WRhO4 (Cmmm) by DFT-HSE06 → average DOS within approximately ±0.4 eV of the Fermi level 0.138 states/eV per atom
K2AuCuTe2 (C2/m) by DFT (LDA) (remark: without LO-TO splitting) → top zone-centre optical mode 286 cm^-1
Zr4PdAg (Cmmm) by DFT-PBEsol → vL (polycrystal) 4.766 km s⁻¹, polycrystalline shear wave velocity 2.332 km s⁻¹, θD from the mean sound velocity 287.3 K
KTlBa2Br6 (R3) by LAK (remark: doubtful: it includes the strain energy of another functional's geometry) → formation energy from the elements -2.2 eV/atom
K2Ag2ThS4 (C2/m) by MS1 → effective mass of electrons 0.65 m_0
CaAg4P2 (Cmmm), -1.6% biaxial strain in the (001) plane by r2SCAN+D3(BJ)-ATM → mean atomic volume 18 Å^3/atom
Rb2AsOF5 (I4mm), -0.5% biaxial strain in the (110) plane by DFT-HSE06 → computed minimum direct band gap 5.468 eV
W2Nb (Cmcm), -2.4% biaxial strain in the (100) plane by DFT-HSE06 → mean atomic volume 16 Å^3/atom
NiCu2Zn (P4/mmm) by DFT (LDA) (remark: doubtful) → ⟨vF⟩ 6.360 10⁵ m/s
Be3Zn3Te4Se2 (P1) by DFT-PBEsol (remark: doubtful: it relaxed to a cell whose proportions differ from the given one's by over 8%) → vL (polycrystal) 4.374 km s⁻¹, polycrystalline shear wave velocity 2.459 km s⁻¹, θD from the mean sound velocity 286.2 K
Cu2HgSnS4 (I-42m), -0.75% biaxial strain in the (001) plane by DFT-r2SCAN → lowest zone-center optical phonon frequency (negative if imaginary) 44.44 cm^-1
Ta3Ti2CN4 (P3m1) by SevenNet-l3i5 (machine-learned potential) → formation energy from the elements -1.1 eV/atom
Pb3Se2Te (C2/c) by AM05 → computed band gap 0.5 eV
SrYPt2Ga2 (P-3m1) by DFT-r2SCAN → length of lattice vector a 4.400 Å, lattice constant c 7.877 Å, ρ 8.878 g/cm³, mean nearest-neighbour distance 2.761 Å
RhB (Immm) by DFT-HSE06 → computed band gap 0.0 eV
Na2SrSbH (P4/mmm) by vdW-DF2 → reciprocal of the direction-averaged inverse hole effective mass 0.283 m_0
ZnSnPAs (I212121) by DFT-PBEsol → incompressibility 67 GPa
Rb2AuH5 (I4mm), on the lattice of Cs2AuH5 by HISS → computed band gap 2.9 eV
SrNb2Se6 (C2/m) by DFT-HSE06 → computed band gap 1.1 eV
Y4Ru3In (P4/mmm), on the lattice of Sc4Ru3In by DFT-PBEsol → e-ph resistivity at 300 K (I ∥ ab) 13.20 μΩ-cm, ρph(300 K) along c 11.49 μΩ-cm, electron-phonon interaction constant lambda 0.276, electron mean free path λ (300 K) 10.61 nm
InAl3P3Sb (R3m) by DFT-r2SCAN → effective mass of electrons 0.34 m_0
NbPd5Zn (P4/mmm) by SG4 → mean atomic volume 15 Å^3/atom
Cd3Al3Bi3SeS2 (Cm), on the lattice of Cd3Ga3Bi3SeS2 by DFT-HSE06 → computed band gap 0.2 eV
CaMgS2 (P4/mmm) by PET-OMAD-S (machine-learned potential) → incompressibility 67 GPa
ScSeCl (F-43m) by DFT-r2SCAN → mean atomic volume 23 Å^3/atom
CuGa3P2Te2 (P-4m2) by WC (remark: without LO-TO splitting) → top zone-centre optical mode 343 cm^-1
rhombohedral Bi2Se3 (R-3m), +1.2% uniaxial strain along [11-20] by r2SCAN+D3(BJ) → mean atomic volume 29 Å^3/atom; vs measured: unstrained Bi2Se3 (R-3m): volume 28.38 Å³/atom (diffraction)
cubic BAs (F-43m), +1.6% uniaxial strain along [110] by MS2 → computed band gap 1.4 eV; vs measured: unstrained BAs (cubic (zinc blende), F-43m): band gap 1.82 eV (single crystal, 300 K, UV-visible absorption)
Ba2ZnSbO6 (Fm-3m), on the lattice of Ba2MgSbO6 by DFT-r2SCAN (remark: doubtful) → electron-phonon interaction constant lambda 0.372, electron mean free path λ (300 K) 2.045 nm
TaW4Mo (P-3m1) by rMS-RPBEl → formation energy from the elements -0.1 eV/atom
SrNiAu2 (R3m) by DFT-r2SCAN (remark: without LO-TO splitting) → top zone-centre optical mode 198 cm^-1
A7 P by vdW-DF3-opt1 → mean atomic volume 16 Å^3/atom; vs measured: P (Cmce): volume 19.03 Å³/atom (293 K, diffraction)